Simulation summary

formula & symmetry & case & method & remark & result & experiment \\
\hline
monoclinic NiHf2GeSi & C2/m, monoclinic & - & SevenNet-l3i5 (machine-learned potential) & - & isotropic shear modulus μ (Hill approximation) 65.21 GPa; polycrystalline Young's modulus (Hill) 172.7 GPa; Poisson's ratio from the Hill-averaged bulk and shear moduli 0.324; longitudinal sound speed in the polycrystalline material 4.851 km/s; transverse sound velocity vt of the polycrystalline aggregate 2.476 km/s; Debye temperature from elastic wave velocities 326.9 K & - \\
CuHfP2 & P4/nmm & (100) surface, 10.6 Å film & HSEsol & doubtful: it includes the strain energy of another functional's geometry & specific surface energy 1.6 J/m2 & - \\
Cd2SnGeAs4 & I-42m & (100) surface, 14.7 Å film & HSE06 & - & VBM depth below vacuum 5.2 eV & - \\
YBiV2O8 & I-4m2 & - & LDA & doubtful: it includes the strain energy of another functional's geometry & formation energy -2.8 eV per atom & - \\
HoCd2 & P6/mmm & - & PBEsol & doubtful & DOS within ~0.2 eV of EF 2.494 states/eV per atom; Fermi velocity averaged over the Fermi surface 1.414 10⁵ m/s; spin polarization ratio near the Fermi energy -75.56 % & - \\
cubic PdRuYLa & F-43m, cubic & cobalt incorporated on the ruthenium sublattice, substituted fraction x = 1/8 & PBEsol & - & substitutional energy 0.3 eV & - \\
tetragonal Rb2TeCl6 & I4/m, tetragonal & (101)-oriented surface, 5.9-Å-thick slab & HSE06 & - & calculated E_gap 3.7 eV & bulk Rb2TeCl6 (Fm-3m): optical gap = 2.38 eV (300 K, diffuse reflectance) \\
orthorhombic ZnBaSe2 & Pnma, orthorhombic & (001)-oriented surface, 22.8-Å-thick slab & r2SCAN & - & specific surface energy 0.5 J/m2 & - \\